r2SCANh run on AlB2-type MgB2 [P6/mmm] finished: bulk modulus K = 154 GPa; vs experiment: bulk modulus = 143.9 GPa (ceramic, resonant ultrasound spectroscopy)
optB88-vdW run on C (carbon) [Fd-3m] finished: bulk modulus K = 431 GPa; vs experiment: bulk modulus = 443 GPa (diamond, polycrystal, CVD diamond)
optB88-vdW run on ZrSi2 (zirconium disilicide) [Cmcm] finished: bulk modulus K = 122 GPa
HSEsol run on orthorhombic perovskite calcium zirconate finished: bulk modulus K = 172 GPa; vs experiment: bulk modulus = 154 GPa (GdFeO3-type perovskite, isothermal, from high-pressure compression)
BEEF-vdW run on orthorhombic OsB2 [Pmmn] finished: bulk modulus K = 307 GPa; vs experiment: bulk modulus = 365 GPa
PBE+D3 run on C16 copper dialuminide finished: bulk modulus K = 112 GPa; vs experiment: bulk modulus = 113.4 GPa (4.2 K, ultrasonic pulse-echo)
PBE+D3 run on otavite (cadmium carbonate) [R-3c] finished: bulk modulus K = 98 GPa; vs experiment: bulk modulus = 97 GPa (calcite structure, powder, 300 K, high-pressure energy-dispersive XRD)
PBE0 run on YAB (YAB) finished: bulk modulus K = 204 GPa
HSEsol run on HgTe [F-43m] finished: bulk modulus K = 46 GPa; vs experiment: bulk modulus = 45.5 GPa
BLYP run on rock-salt KBr [Fm-3m] finished: bulk modulus K = 12 GPa; vs experiment: bulk modulus = 14.8 GPa (NaCl structure, 298 K, adiabatic)
revPBE+D3 run on calcite CaCO3 [R-3c] finished: bulk modulus K = 75 GPa; vs experiment: bulk modulus = 74.7 GPa (adiabatic)
optB88-vdW run on α-strontium phosphate finished: bulk modulus K = 95 GPa; vs experiment: bulk modulus = 89.5 GPa (powder, room-temperature synchrotron XRD in multianvil press to 20 GPa)
DFT (r2SCAN) run on rock-salt EuTe [Fm-3m] finished: bulk modulus K = 37 GPa; vs experiment: bulk modulus = 40 GPa (high-pressure compression)
HSEsol run on δ′-LiAl3 finished: bulk modulus K = 69 GPa
DFT (r2SCAN) run on PbHfO3 (lead hafnate) [Pbam] finished: bulk modulus K = 140 GPa; vs experiment: bulk modulus = 142 GPa (orthorhombic perovskite)
HSEsol run on Sr(NO3)2 (strontium nitrate) [Pa-3] finished: bulk modulus K = 36 GPa; vs experiment: bulk modulus = 33.7 GPa (at 293 K)